DFT results

Compound & Symmetry & System & measured & Functional & Remark & Result \\
\hline
MoNi2Si3 & Pmc2_1 & neutral Ni-on-Si antisite (NiSi) (9-fold site), cell size N_atoms = 24 & - & AM05 & - & electronic density of states near the Fermi level (within about 0.4 eV) 0.508 states/eV per atom \\
SrAg6F8 & R-3 & neutral F vacancy (7-fold site), 30-atom cell, from the pure elements & - & vdW-DF-cx & doubtful: it includes the strain energy of another functional's geometry & energy of formation 2.35 eV \\
ScSb5Se3Te6 & P1 & neutral vacancy on the Te sublattice (VTe) (site 1 of 6), 30-atom cell, chemical potentials of the pure elements & - & HSE06+D3(BJ) & doubtful: it includes the strain energy of another functional's geometry & energy of formation 2.16 eV \\
Y6GeTe3Se2 & C2/m & Br-for-Te substitution (BrTe) (site 1 of 2), sublattice concentration 1/9 & - & LDA & - & electronic density of states near the Fermi level (within about 0.4 eV) 0.426 states/eV per atom \\
MnIr2Ni6 (100) surface & P-1 & 8.6 Å slab & - & TASK & not the ground state & electronic density of states near the Fermi level (within about 0.2 eV) 1.003 states/eV per atom; near-EF spin polarization -65.88 %; maximum local spin moment 3.993 Bohr magnetons \\
CoPt2Ni3 & P-3m1 & - & - & SevenNet-0 (machine-learned potential) & - & K0 258 GPa \\
W2SnS5Te & Cm & freestanding sheet, layer count 1 & - & MS-PBEl & doubtful & IP 5.80 eV \\
In8P7Sb & R3m & neutral Sb-on-P antisite (SbP) (site 6 of 7), 48-atom cell, chemical potentials of the pure elements & - & PBEsol & - & energy of formation 0.47 eV \\
MgAg2AsS4 & I-4 & neutral vacancy on the As sublattice (VAs), 32-atom cell, chemical potentials of the pure elements & - & r2SCAN & - & energy of formation 1.58 eV \\
M-type LuTaO4 & C2/c & - & - & B1WC & - & computed maximum gap around the Fermi energy 5.535 eV; computed electronic gap between occupied and empty levels 5.535 eV \\
ZnHg2S3 & P1 & - & - & LDA & - & volume 19.9 Å3/atom \\
M-type YTaO4 & - & - & band gap 5.0 eV (transmittance) & HSE12s & - & computed maximum gap around the Fermi energy 5.934 eV; computed electronic gap between occupied and empty levels 5.934 eV \\
PdZrMoSe6 & Cm & neutral Pd interstitial (Pd_i), cell size N_atoms = 27 & - & LDA & - & electronic density of states near the Fermi level (within about 0.4 eV) 0.356 states/eV per atom \\
Cs2HfBrI5 & I4mm & - & - & AM05 & - & computed maximum gap around the Fermi energy 1.992 eV; computed electronic gap between occupied and empty levels 1.992 eV \\
ReOF2 & - & Bi-for-Re substitution (BiRe) in a sheet, sublattice concentration 1/8 & - & SCAN+rVV10 & doubtful & computed maximum gap around the Fermi energy 0.288 eV \\
Co3Pt (100) surface & I4/mmm & 5.4 Å slab & - & PBEsol & - & vacuum work function 5.01 eV \\